* (11-20) rhombohedral InGa2AlSb4 surface (R3m), 4.4 Å thin film: r2SCAN meta-GGA E_vac − E_CBM 3.74 eV
* (1 1 0) tetragonal SnSiO4 surface (I41/amd), 11.6 Å thin film: HSE06@PBE theoretical energy gap 3.39 eV
* rhombohedral MgScAlO4 (R3m), neutral missing Al atom, calculated in a cell of 28 atoms: WC cell spin magnetic moment 3 Bohr magnetons, maximum spin magnetic moment on a single atom 0.419 Bohr magnetons
* (1 0 0) monoclinic Au3CuSn4 surface (C2/m), 16.1 Å thin film: DFT (PBEsol) DOS within ~0.2 eV of EF 0.442 states/eV per atom
* scandium(III) oxide, (0001)-oriented slab, thickness: approx. 7 Å: DFT (PBEsol) VBM depth below vacuum 8.40 eV
* monoclinic SnPtS2Se2 (P2/m), 2D form, 2 monolayers: r²SCAN+D3(BJ) VBM depth below vacuum 6.12 eV
* rhombohedral CdPtF6 (R-3), substitutional Au impurity at the Cd site, 1 out of 4: WC cell spin magnetic moment 1 Bohr magnetons, maximum spin magnetic moment on a single atom 0.486 Bohr magnetons
* YAgAu3In (R3m): PET-OMat-S (machine-learned potential) (remark: doubtful: the cell and its end members may not have kept one structure) excess enthalpy over a mechanical mixture of F-43m YAg4In and F-43m YAu4In -22.51 meV/atom
* FeB-type titanium monosilicide (Pnma): DFT (PBEsol) lattice parameter a 6.456 Å, b 3.621 Å, c 4.963 Å; vs expt.: a = 6.55, b = 3.64, c = 4.99 Å (published cell of synthetic TiSi, on the paper's own axes)
* orthorhombic tridymite (SiO2) (C2221), (110) surface, 13.1 Å film: PBE0@PBE VBM depth below vacuum 8.64 eV; vs expt.: SiO2 (amorphous): ionisation energy 9.4 eV
* monoclinic LuVAs2Cl2 (Pm), 2D form, 1 monolayer: PBE+D3(BJ) cleavage energy Ecl 0.34 J/m2
* tungsten(IV) telluride, 2D form: DFT (PBEsol) E_vac − E_CBM 3.54 eV